When BaCuGe (space group P63/mmc) is calculated with r²SCAN, the net magnetic moment is 0.00 μB/atom. We ran HSE on beta-GeTe and found that its theoretical least direct gap is 0.42 eV and its theoretical band gap with spin-orbit coupling is 0.28 eV. As measured, GeTe (amorphous) has an optical gap of 0.5 eV (300 K, photon energy where absorption coefficient is 100 cm-1, optical absorption). We ran r2SCAN+U on Ba2Ti3O8 (space group Pba2, no. 32) (without spin polarization) and found that its density is 4.16 g/cm³. Measurements on Ba2Ti3O8 (phase not stated) find a density of 5.91 g/cm³. We ran r²SCAN on Y9Rh4Pd23 (space group P4/mmm) and found that its density is 9.92 g/cm³, its energy above competing phases is 24 meV/atom, its cohesive energy is 5.07 eV/atom and its states at Fermi level is 0.45 per eV per atom. When a LaMgSn(102) slab (space group Pnma, no. 62) is calculated with r²SCAN, the work function is 3.01 eV. We ran r2SCAN+U on the (100) surface of TiO2 (space group C2/m) (on: cation) and found that its adsorption energy of H2O on a metal or metalloid ion is -1.40 eV, its adsorption energy of NH3 on a metal or metalloid ion is -1.28 eV and its adsorption energy of H2O on a metal or metalloid ion less that of NH3 is -0.12 eV. We ran GGA-PBEsol on ZnO2 (space group Pa-3, no. 205) and found that its bulk modulus is 159 GPa. Measurements on ZnO2 (Pa-3) find a bulk modulus of 174 GPa (nanostructure, compression to 36 GPa at room temperature). We ran HSE on SrSc2S4 (space group Cmcm, no. 63) and found that its theoretical band gap is 1.80 eV. When Ca2LaCu4 (space group R-3m, no. 166) is calculated with r2SCAN+rVV10, the theoretical band gap is 0.00 eV. We ran HSE on ZnSn3O7 (space group P-1) and found that its volume is 11.9 Å³/atom. When the (211) surface of TaW2Mo (space group Fm-3m) is calculated with r²SCAN, the surface energy is 3.51 J/m2. When SrPdF6 (space group R-3, no. 148) is calculated with r²SCAN, the net magnetic moment is 0.00 μB/atom. When the (01-18) surface of K7La5H2O10 (space group P-3m1) is calculated with r²SCAN, the ionization energy is 3.60 eV. When Sc5Te6 (space group C2/m, no. 12) is calculated with r2SCAN+rVV10, the elongation of the equilibrium shape is 1.01, the flatness of the equilibrium shape is 1.01, the share of the equilibrium shape on its main form of face is 61 %, the mean surface energy of the equilibrium shape is 0.53 J/m², the formation energy of a 5 nm particle is -1.286 eV per atom and the sphericity of the equilibrium shape is 0.83. We ran r²SCAN on LiRh3O6 (space group P2/m) and found that its formation energy is -1.04 eV/atom. When Sr2TiGeO6 (space group P4/mmm, no. 123) is calculated with r2SCAN+rVV10, the volume is 11.4 Å³/atom. We ran r2SCAN+rVV10 on Sr4Bi3F17 (space group R-3, no. 148) and found that its density is 6.42 g/cm³, its energy above competing phases is -18 meV/atom and its cohesive energy is 4.77 eV/atom. When a Ti7Si16TeO48(100) slab (space group P2, no. 3) is calculated with r²SCAN, the surface energy is 0.61 J/m2. We ran r²SCAN on Zr4Mn3Fe3Ni2 (space group R-3m, no. 166) (remark: the magnetic order is undecided) and found that its largest atomic moment is 3.13 μB, its magnetisation is 0.54 T, its size of the spin polarisation at Fermi level is 20 % and its lead of parallel spins over the best other order is 0.0 meV per magnetic atom. When K3In2AlTe6 (space group I4/mcm, no. 140) is calculated with r2SCAN+rVV10, the volume is 33.2 Å³/atom. When an InBF4(110) slab (space group Pnma, no. 62) is calculated with r2SCAN+rVV10 (remark: perhaps lowered by a distortion), the surface energy is 0.19 J/m2. When Ba3Ru2O9 (space group Cmcm) is calculated with r²SCAN, the shear modulus is 18 GPa and the Young's modulus is 49 GPa. We ran r²SCAN on Ti3VO6 (space group R-3, no. 148) and found that its density is 4.68 g/cm³, its energy above competing phases is 0 meV/atom, its cohesive energy is 6.65 eV/atom and its states at Fermi level is 0.20 per eV per atom. We ran r²SCAN on a K16Cd8OTe15(001) slab (space group P-1, no. 2) and found that its adsorption energy of whole H2 in r2SCAN is -0.12 eV. When ZrNbRu2 (space group Fm-3m, no. 225) is calculated with r²SCAN (remark: the magnetic order is undecided), the largest atomic moment is 0.18 μB, the magnetisation is 0.05 T, the size of the spin polarisation at Fermi level is 41 % and the lead of parallel spins over the best other order is 1 meV per magnetic atom. When YNb3O6 (space group P-62m, no. 189) is calculated with r²SCAN, the formation energy is -2.99 eV/atom. When Ta4SiC3 (space group P63/mmc, no. 194) is calculated with r²SCAN, the net magnetic moment is 0.00 μB/atom. We ran r2SCAN+rVV10 on KSr2YTe4 (space group Cmmm) and found that its net magnetic moment is 0.00 μB/atom. We ran r²SCAN on the (013) surface of Fe3Al3Si2 (space group Pnna) (remark: on (013), N next to Al and Fe, H to Fe) and found that its barrier to splitting adsorbed NH3 in r2SCAN is 0.51 eV, its energy of NH3's fragments side by side in r2SCAN is -1.73 eV and its transition-state energy for splitting NH3 in r2SCAN is -0.55 eV. When Ba3B2N4 (space group Pm-3m) is calculated with an estimate of Ce³⁺'s light (r2SCAN+U ΔSCF and a learned potential's force constants, scaled to measurement), the estimated energy of Ce³⁺'s 5d-4f emission is 2.33 eV. We ran r²SCAN on Sn7Nb12O44 (space group P-1, no. 2) and found that its formation energy is -2.52 eV/atom. When CaEu2Zn (space group P4/mmm, no. 123) is calculated with r²SCAN, the formation energy is -0.15 eV/atom.